Compound & Space group & Case & Functional & Result & observed \\
\hline
Li$_{2}$AuSn & F$\bar{4}$3m & P = 16 GPa & PBEsol & elastic stiffness constant C$_{44}$ 69.17 GPa; polycrystalline Poisson's ratio ν (Hill average) 0.382 & - \\
LaCd$_{2}$Ge$_{2}$ & P$\bar{3}$m1 & - & MACE-MPA-0 (machine-learned potential) & elastic stiffness constant C$_{44}$ 22.56 GPa; polycrystalline Poisson's ratio ν (Hill average) 0.290; polycrystalline P-wave velocity 3.749 km s⁻¹; v$_{t}$ (polycrystal) 2.037 km s⁻¹; Debye temperature Θ$_{D}$ from the average sound velocity 229.5 K & - \\
Heusler TiCu$_{2}$In & - & - & PBEsol & elastic stiffness constant C$_{44}$ 91.42 GPa; polycrystalline Poisson's ratio ν (Hill average) 0.330; polycrystalline P-wave velocity 4.996 km s⁻¹; v$_{t}$ (polycrystal) 2.519 km s⁻¹; Debye temperature Θ$_{D}$ from the average sound velocity 343.8 K & - \\
B2 nickel monoaluminide & - & - & PBE & elastic stiffness constant C$_{44}$ 117.3 GPa; polycrystalline Poisson's ratio ν (Hill average) 0.304; polycrystalline P-wave velocity 6.588 km s⁻¹; v$_{t}$ (polycrystal) 3.496 km s⁻¹; Debye temperature Θ$_{D}$ from the average sound velocity 506.6 K & C44 113 GPa (β2 (CsCl type), single crystal, 298 K), Poisson's ratio 0.31 (single crystal, aggregate average of measured single-crystal constants) \\